DFT results

We ran rSCAN on intermetallic Ru$_3$Co [#25] and found that its DOS within ~0.2 eV of E$_F$ is 0.930 states/eV per atom, its average v$_F$ is 4.117 10⁵ m/s, its spin polarization P close to the Fermi level is -1.85 % and its highest spin moment of any atom is 1.169 μ_B.
When In$_2$NP [#156] (under 1.5 GPa pressure) is calculated with r²SCAN, the DOS within ~0.4 eV of E$_F$ is 0.070 states/eV per atom.
Experiment gives Ge3N4 (phase not stated) a formation enthalpy of -15.7 kcal/mol (298 K). We ran SevenNet-l3i5 (machine-learned potential) on phenacite-type Ge$_3$N$_4$ and found that its ΔH$_f$ is -0.09 eV per atom.
We ran mBJ on SnTiSi2O8 [I-4m2] and found that its hole conductivity effective mass (directional harmonic mean) is 2.442 mₑ.
When In5GaN4As2 [P31m] is calculated with r²SCAN, the calculated E$_g$ is 0.00 eV.
We ran MACE-MPA-0 (machine-learned potential) on the lead mercury telluride PbHgTe$_2$ [#166] and found that its stiffness matrix element C11 is 43.92 GPa, its stiffness matrix element C12 is 44.63 GPa, its stiffness matrix element C13 is 32.18 GPa, its stiffness matrix element C33 is 55.76 GPa and its stiffness matrix element C44 is -4.98 GPa.
We ran PBEsol+D3(BJ) on the indium gallium phosphide InGa$_2$P$_3$ [#156] and found that its average volume per atom is 21.6 Å3/atom.
When Tl$_2$SbBi [#123] (under 6 GPa pressure) is calculated with PBE+D3(BJ), the average volume per atom is 26.5 Å3/atom.
We ran GGA-PBEsol on Bi2TiAlO6 [P4/mmm] and found that its bulk elastic modulus is 196 GPa.
When HfZrO4 [Pc] (-1% biaxial strain in the (001) plane) is calculated with r²SCAN, the hole conductivity effective mass (directional harmonic mean) is 1.965 mₑ, the E$_{strain}$ is 3.612 meV/atom and the ⟨σ$_∥$⟩ (tension positive) is -4.915 GPa.
We ran GGA-PBEsol on SnIn [C2/m] and found that its average volume per atom is 26.1 Å3/atom.
When Mn$_2$SSe [#166] (biaxially strained by +3% in the (0001) plane) is calculated with SevenNet-0 (machine-learned potential), the E$_{strain}$ is 12.80 meV/atom and the ⟨σ$_∥$⟩ (tension positive) is 3.627 GPa.
We ran GGA-PBEsol on CdCoS2 (cadmium cobalt sulfide) [R3m] and found that its magnetic moment per atom is 0.46 μB per atom.
When Ge$_3$Si$_3$N$_8$ [#174] (biaxially strained by +2% in the (0001) plane) is calculated with r²SCAN (remark: without LO-TO splitting), the highest-frequency Γ mode without LO–TO splitting is 964 cm-1.
In the lab, SiC (3C, F-43m) shows a smallest direct gap of 6.0 eV (298 K). We ran revPBE on wurtzite SiC (starting from the wurtzite structure) and found that its calculated lowest direct bandgap is 3.966 eV.
Experimentally, GaN (P63mc) has a volume of 11.52 Å³/atom (diffraction). We ran PBEsol+D3(BJ) on wurtzite GaN [P63mc] and found that its average volume per atom is 11.3 Å3/atom.